formula, space group, system, functional, remark, result, experiment
CdZn2Te3, C2221, "Hg substituting for Zn (site 2 of 2), 1 in 8", PBEsol, doubtful: it relaxed to a cell whose proportions differ from the given one's by over 8%, substitution energy E_sub 0.5 eV, -
monoclinic RuRh4, C2/m, -, HISS, -, density of electronic states g(E) within roughly 0.4 eV on either side of the Fermi level 0.809 states/eV per atom, -
Y3TaPt12, P4/mmm, "neutral Ta-on-Y antisite (site 2 of 2), 32-atom cell", r2SCAN, -, average outward relaxation of the first-neighbor shell around the defect -0.068 Å; displacement d_max of the most displaced host atom 0.116 Å, -
tetragonal NbRu3Si2, P4/mmm, "neutral missing ruthenium atom (14-fold site), 24-atom cell, from the pure elements", HSE06, doubtful: it includes the strain energy of another functional's geometry, defect formation energy 2.3 eV, -
Ti3Rh4Au, R-3m, -, HISS, -, calculated band-gap energy 0.0 eV, -
orthorhombic FeNi5, Cmmm, "(010) face, 20.8 Å film", HSEsol, doubtful: it includes the strain energy of another functional's geometry, E_surf 2.3 J m-2, -
Sn2O3, -, "phosphorus atom occupying a tin lattice site (6-fold site) in a sheet, 1 in 12", r2SCAN+D3(BJ)-ATM, doubtful, net spin magnetic moment per cell 0.333 μ_B; maximum spin magnetic moment on a single atom 0.012 μ_B, -
tetragonal YCo2Ga2, I4/mmm, "(100) face, 4.0 Å film", PBEsol, -, density of electronic states g(E) within roughly 0.2 eV on either side of the Fermi level 1.018 states/eV per atom; spin polarization near the Fermi level -45.74 %; maximum spin magnetic moment on a single atom 0.763 μ_B, -
tetragonal ordered Mg0.25Hg0.5Zn0.25Te, P-4m2, -, r2SCAN, -, calculated band-gap energy 0.7 eV, -
trigonal In4Al2PAs5, P3m1, "neutral missing arsenic atom (site 2 of 5), 36-atom cell, from the pure elements", PBEsol, doubtful, defect formation energy 3.3 eV, -
In5GaPAs5, Cm, -, SevenNet-0 (machine-learned potential), -, shear modulus (VRH average) 19.89 GPa; Hill-averaged Young's modulus 52.19 GPa; highest Γ-point phonon frequency of the simulation cell 299.1 cm-1; alloy formation enthalpy from the Cm parent compounds Ga6PAs5 and In6PAs5 4.226 meV atom⁻¹; VRH Poisson's ratio 0.312; Vickers hardness (empirical model) 3.003 GPa, -
monoclinic Si, P21/m, -, PET-OMAD-S (machine-learned potential), -, cell volume per atom 21 Å3/atom, "Si (Fd-3m): volume = 20.02 Å³/atom (300 K, diffraction)"
trigonal In3SbTe2, P-3m1, "(10-10) face, 7.5 Å film", r2SCAN, -, mean NN distance 2.891 Å; film thickness t from the outermost nuclear positions 7.181 Å; minimum nearest-neighbour distance 2.798 Å, -
Sb2Te3Se2, Cm, -, HSE06+D3(BJ), doubtful: the cell and its end members may not have kept one structure, alloy formation enthalpy from the C2/m parent compounds Sb2Te5 and Sb2Se5 27.75 meV atom⁻¹, -
tetragonal ScMnPt2, P4/mmm, "molybdenum atom occupying a manganese lattice site, 1 in 8", r2SCAN, -, unit-cell parameter a 4.142 Å; c-axis length 3.740 Å; average bond length at the dopant site (12 nearest neighbors) 2.849 Å; ΔV/V (per-atom volumes) 1.041 %, -
triclinic ordered Ta0.375Nb0.625P, P1, "neutral missing phosphorus atom (site 5 of 5), 32-atom cell", r2SCAN, -, average outward relaxation of the first-neighbor shell around the defect 0.021 Å; displacement d_max of the most displaced host atom 0.060 Å, -